Computed values

[PBE] ScInN2(11-20) surface (R-3m), t_film = 8.2 Å: ⟨d_NN⟩ = 2.196 Å, film thickness t from the outermost nuclear positions = 6.619 Å, shortest interatomic distance d_min = 2.075 Å
[PBE] GaAlSb2 (P3m1), neutral Ga vacancy (site 2 of 3), 36-atom cell: calculated energy of the lowest unoccupied state relative to the highest occupied state = 0.000 eV
[PET-OMat-S (machine-learned potential)] Co2Ge(010) surface (Pnma), t_film = 3.8 Å: γ_surf = 1.53 J m⁻²
[SevenNet-0 (machine-learned potential)] ScGaN2 (Cm), neutral H interstitial, 32-atom supercell at +1% equibiaxial strain parallel to (11-20), pure elements as reservoirs: formation enthalpy = 0.23 eV
[PBEsol] Pd2GeSi (P21): shortest interatomic distance d_min = 2.432 Å
[PBEsol] MoGeSi (Cmcm): density of states N(E) averaged over approximately E_F ± 0.4 eV = 0.192 states/eV per atom
[WC] PbTe, slab model of the (010) surface, thickness ≈ 8 Å: ionization potential (IP) = 4.73 eV
[LDA] InAlS3 (R-3): average electron effective mass = 0.11 m_0
[PBE+D3(BJ)] bulk Janus 3R-MoSSe, two-dimensional crystal, 3-layer slab: calculated smallest valence-to-conduction band gap at the same k-point = 0.566 eV
[PBEsol] SiO2 (C2), Ag at the Si position (site 2 of 3), 1 out of 8: mean dopant–neighbour distance over the 4 closest atoms = 1.954 Å, volume change per atom = -3.490 %
[PBEsol] MnP-type MoAs(001) surface, t_film = 6.4 Å: density of states N(E) averaged over approximately E_F ± 0.2 eV = 0.994 states/eV per atom
[r²SCAN] α-LiFeO2-type LiInO2: calculated bandgap energy = 2.57 eV; vs experiment: optical gap = 4.0 eV (from a Tauc plot, at an unstated temperature, by diffuse reflectance, on a powder)
[PBEsol] anticotunnite Rb2S(010) surface, t_film = 7.6 Å: CBM depth below vacuum = 1.41 eV
[AM05] Cu6SnGe (Pmm2): atomic volume = 13.0 Å^3/atom
[r²SCAN] YScV2Si4S4 (I4mm) (remark: doubtful: it includes the strain energy of another functional's geometry): formation energy = -0.90 eV atom⁻¹
[PBEsol] YScAlN3 (P3m1), neutral vacant Y site, 24 atoms/cell (remark: doubtful): M_tot per cell = 0.280 μ_B, maximum atom-resolved spin moment = 0.027 μ_B
[PBE] MgZnHF3(110) surface (Cmcm), t_film = 9.0 Å: ionization potential (IP) = 7.58 eV
[r2SCAN+SOC] Ta2WRu (P4/mmm) (remark: doubtful: it includes the strain energy of another functional's geometry): formation energy = -0.33 eV atom⁻¹
[LDA] Zr2RuC (P63/mmc), neutral interstitial Ru, 32 atoms/cell: density of states N(E) averaged over approximately E_F ± 0.4 eV = 0.652 states/eV per atom
[PBE] Pb2SeS, two-dimensional crystal (remark: doubtful): CBM depth below vacuum = 4.64 eV
[PBEsol] zincblende InN(110) surface, t_film = 10.6 Å: CBM depth below vacuum = 4.84 eV; vs experiment: InN (P63mc): electron affinity = 5.8 eV (approximate value)
[TPSS] Co4GeSi3 (R3), neutral Si-on-Co antisite (next to 6 Co, 1 Ge and 6 Si), 32-atom cell, from the pure elements (remark: doubtful: it includes the strain energy of another functional's geometry): formation enthalpy = 3.40 eV
[PBE+D3(BJ)] PbZnSSe (P3m1), Al at the Pb position (3-fold site), dopant: Al, 12.5% (remark: doubtful: the moment doesn't fit the electron count, so bands are partly filled on this k-mesh): M_tot per cell = 0.667 μ_B, maximum atom-resolved spin moment = 0.052 μ_B
[MACE-MPA-0 (machine-learned potential)] In5AlN6 (P3m1), neutral vacant N site (site 1 of 6), 36-atom cell, μ_i = μ_i(pure element): formation enthalpy = 2.81 eV
[PBEsol] HfSiC2 (Cmc21), neutral vacant C site (next to 3 Hf and 1 Si), +1.5% biaxial epitaxial strain on (10-10) (ordered-phase indexing), 32-atom simulation cell: mean outward relaxation of the nearest neighbours around the defect = -0.133 Å, largest displacement magnitude among host-lattice atoms = 0.217 Å
[PBE] Cd2Zn2S3Te (P3m1): length of lattice vector a = 4.119 Å, cell length c = 13.78 Å
[r²SCAN] CoAg (R-3m), (10-10) surface, 5.5 Å film: electron work function = 4.31 eV
[MACE-MPA-0 (machine-learned potential)] FePt2Ni2 (R-3m): atomic volume = 13.4 Å^3/atom
[r²SCAN] BaCr2As2(101) surface (I4/mmm), t_film = 3.8 Å (remark: not the ground state; doubtful: it includes the strain energy of another functional's geometry): γ_surf = 0.72 J m⁻²
[r²SCAN] BaAu2PbO4 (C2/m), (010) surface, 3.8 Å film: CBM depth below vacuum = 4.84 eV
[MACE-MPA-0+D3(BJ) (machine-learned potential)] In2SeS (P3m1), sheet, 2 layers: cleavage energy = 0.32 J m⁻²
[PBE0@PBE] Ga3As2Sb(100) surface (Imm2), t_film = 4.1 Å: ionization potential (IP) = 5.80 eV